Compound  Space group  Case  Theory  Remark  Result  expt.
tetragonal mercurous iodide  I4/mmm  -  GLLB-SC  -  computed energy gap 2.8 eV  band gap 2.37 eV (at 300 K, by optical absorption, on a single crystal)
MgHg3SeTe3  R3m  -0.8% biaxial strain in the (0001) plane  DFT-r2SCAN  -  lowest zone-center optical phonon frequency (negative if imaginary) 15.68 cm⁻¹  -
Zn3Se2Te  I-4m2  -  Stillinger-Weber (force field)  -  bulk modulus K 74 GPa  -
LaZnAl  Imm2  -  DFT-PBEsol  without LO-TO splitting  highest-frequency Γ mode without LO–TO splitting 269 cm⁻¹  -
2H-zinc sulfide  -  under +0.75% shear between [0001] and [1-100]  DFT-PBEsol  -  computed energy gap 2.2 eV  unstrained ZnS (P63mc): band gap 3.87 eV
NiCo2Sn2  P3m1  -  DFT-PBEsol  -  bulk modulus K 158 GPa  -
O3-LiMoO<sub>2</sub>  -  at a pressure of 4 GPa  HSE12s  -  volume per atom 8 Å³ per atom  -
trigonal MoCu<sub>2</sub>Au<sub>2</sub>  P-3m1  -  DFT-r2SCAN  -  volume per atom 15 Å³ per atom  -
cubic LiScAgAl  F-43m  -  mBEEF  -  volume per atom 17 Å³ per atom  -
orthorhombic MgZn<sub>3</sub>Se<sub>4</sub>  Pmm2  -  DD-PBE0  -  computed energy gap 2.7 eV  -
rhombohedral erbium oxyfluoride  R-3m  -  DFT-PBEsol  -  magnetic moment 1.0 μ_B/atom  -
orthorhombic YMnNiGe<sub>2</sub>  F222  -  DFT-PBEsol  -  DOS within ~0.4 eV of E<sub>F</sub> 0.765 states/eV per atom; spin polarization around the Fermi energy -5.08 %; maximum zone-centre vibrational frequency of the computational cell 291.1 cm⁻¹; largest local magnetic moment (spin contribution) 2.739 Bohr magnetons; ΔH<sub>mix</sub> relative to YMn<sub>2</sub>Ge<sub>2</sub> (I4/mmm) and YNi<sub>2</sub>Ge<sub>2</sub> (I4/mmm) 46.73 meV atom⁻¹  -
Hf2O  P42/mnm  -  DFT-r2SCAN  -  heat of formation -1.8 eV per atom  -
orthorhombic silica  C222<sub>1</sub>  uniaxial strain ∥ [001]: +3%  DFT-HSE06  -  computed energy gap 7.4 eV  unstrained SiO2 (phase not stated): band gap 9.0 eV (300 K)
rhombohedral SnIn<sub>2</sub>S<sub>2</sub>Te<sub>2</sub>  R3m  -  vdW-DF3-opt2  -  volume per atom 27 Å³ per atom  -
monoclinic ZnCdGa<sub>4</sub>O<sub>8</sub>  C2/m  -  DFT-r2SCAN  doubtful  hole eff. mass (directional harmonic avg.) 1.614 m₀  -
rhombohedral rubidium iodate  R3m  -  DFT-PBEsol  -  lowest zone-center optical phonon frequency (negative if imaginary) 81.15 cm⁻¹  -
BePbZnCdS4  I-4  -  DFT-r2SCAN  doubtful: the cell and its end members may not have kept one structure  ΔH<sub>mix</sub> relative to BePbZn<sub>2</sub>S<sub>4</sub> (I-42m) and BePbCd<sub>2</sub>S<sub>4</sub> (I-42m) -8.005 meV atom⁻¹  -
IrAl7  Pmmm  -  DFT-r2SCAN  -  DOS within ~0.2 eV of E<sub>F</sub> 0.271 states/eV per atom  -
ZnTiF6  Fm-3m  -  PBEsol+U  -  computed lowest direct bandgap 4.912 eV  -
Ba2ReH7  Cm  -1.6% biaxial strain in the (001) plane  DFT-PBEsol  -  strain-induced change in total energy 1.661 meV atom⁻¹; ⟨σ<sub>∥</sub>⟩ (tension positive) -1.205 GPa  -
trigonal ZrTi<sub>2</sub>Ni<sub>3</sub>Si<sub>3</sub>  P3m1  -  DFT-r2SCAN  -  hole eff. mass (directional harmonic avg.) 0.989 m₀  -
SrCa2LaNi  P4/mmm  -  MS-B86bl  -  volume per atom 37 Å³ per atom  -
tetragonal Na<sub>4</sub>H<sub>3</sub>F  I4/mmm  -  DFT-PBEsol  -  bulk modulus K 29 GPa  -